Simulation summary

ScNiNSe (P4/mmm); r2SCAN-L (remark: doubtful: it includes the strain energy of another functional's geometry); ΔHf: -0.7 eV/atom
BaScCoO6 (P312); DFT (r2SCAN); ΔHf: -1.9 eV/atom
Ti2WGa2 (P4/mbm, tetragonal); DFT-PBEsol; ΔHf: -0.3 eV/atom
SnVS2Se2 (P-6m2, hexagonal); rVV10; ΔHf: -0.4 eV/atom
Ni3Ag (Pm-3m, cubic); DFT-PBEsol; ΔHf: 0.2 eV/atom
Rh4CuAl5 (P4/mmm, tetragonal); DFT-PBEsol; ΔHf: -0.9 eV/atom
MgNi2Ga (Fm-3m); RPA@r2SCAN; ΔHf: -0.3 eV/atom
GaSc3N3As (P3m1, trigonal); RPA@r2SCAN; ΔHf: -1.0 eV/atom
ZrSn2S3Se3 (R3, rhombohedral); rev-vdW-DF2; ΔHf: -0.7 eV/atom
TiAg (Pm-3m); RPA@PBEsol (remark: doubtful: it includes the strain energy of another functional's geometry); ΔHf: 0.1 eV/atom; vs experiment: TiAg (P4/nmm): formation enthalpy = -3.199 kJ/mol, or -0.01658 eV/atom (powder, direct synthesis calorimetry)
BeCu2SiTeSe3 (P1, triclinic), P1 order with 50% unlike pairs; PET-OMat-S (machine-learned potential); ΔHf: -0.2 eV/atom
SrMgSi (Pnma, orthorhombic); vdW-DF-cx; ΔHf: -0.5 eV/atom